DFT results

| Compound | Symmetry | Functional | Remark | Computed band gap [eV] | observed |
|---|---|---|---|---|---|
| trigonal Ni3Bi2 | P-3m1 | DFT-HSE06 | - | 0.0 | - |
| NaCa2AcO4 | I4/mmm | DFT-HSE06 | - | 4.4 | - |
| PmScNpO6 | P-31c | DFT-r2SCAN | 4f levels left out | 2.2 | - |
| Cs3Rb2NaAs2 | P3m1 | DFT-HSE06 | - | 0.4 | - |
| cubic Fr2KLuCl6 | Fm-3m | DFT-HSE06 | - | 6.4 | - |
| Rb2NaTiBr6 | C2/m | DFT-HSE06 | - | 2.5 | - |
| trigonal NaBiCoF6 | P-31c | DFT-HSE06 | - | 5.0 | - |
| monoclinic TlBiGeS3 | P21/m | DFT-HSE06 | - | 1.0 | - |
| monoclinic NaHg2GaF8 | P2/m | DFT-HSE06 | - | 3.9 | - |
| NiPt3Ge2 | Ibam | DFT-HSE06 | - | 0.0 | - |
| CsTcP | P4/nmm | DFT-HSE06 | - | 0.0 | - |
| PdTi4S8 | R-3m | DFT-HSE06 | - | 0.0 | - |
| hexagonal RbCdSb | P63/mmc | DFT-HSE06 | - | 0.8 | - |
| monoclinic CaV3(P2O7)2 | P21/c | DFT-HSE06 | - | 4.0 | - |
| orthorhombic Ti2NiCu3 | Fddd | DFT-r2SCAN | - | 0.0 | - |
| cubic FrLiMoO4 | F-43m | r²SCAN+U | - | 4.9 | - |
| monoclinic Bi2Hg3S2Cl8 | C2/m | DFT-HSE06 | - | 4.0 | band gap 3.26 eV (optical measurement) |
| cubic BaSrMgTeO6 | F-43m | GW (G₀W₀@r²SCAN) | - | 5.1 | - |
| monoclinic BaFe2F8 | C2 | DFT-HSE06 | - | 5.2 | - |
| triclinic Cu2Mn3Sn(PO4)6 | P1 | DFT-HSE06 | - | 1.8 | - |
| monoclinic Mn2Te3O8 | C2/c | DFT-HSE06 | - | 3.8 | - |
| monoclinic Sn5TeSe5 | C2/m | DFT-HSE06 | - | 0.0 | - |
| orthorhombic NH4PH2S2 | Cmme | DFT-HSE06 | - | 4.1 | - |
| tetragonal La2Y2O | P4/mmm | r²SCAN+rVV10 | - | 0.0 | - |
| tetragonal La2Ni3ZnSb4 | P-4m2 | DFT-r2SCAN | - | 0.0 | - |
| hexagonal BaNb4O11 | P6322 | GW (G₀W₀@r²SCAN) | - | 4.2 | - |
| Li2Sr2Nb4O13 | I4/mmm | DFT-HSE06 | - | 2.9 | - |
| CoSb2O3I2 | P-1 | r²SCAN+U+rVV10 | - | 2.5 | - |
| orthorhombic NaAuUS3 | Cmcm | DFT-HSE06 | - | 2.4 | - |
| monoclinic GaAsO3 | Cm | DFT-HSE06 | - | 4.4 | - |
| Ba2GaSnSe5 | Cmc21 | r²SCAN+rVV10 | - | 0.0 | - |
| triclinic BaAg2NpBr8 | P-1 | r²SCAN+rVV10 | - | 0.9 | - |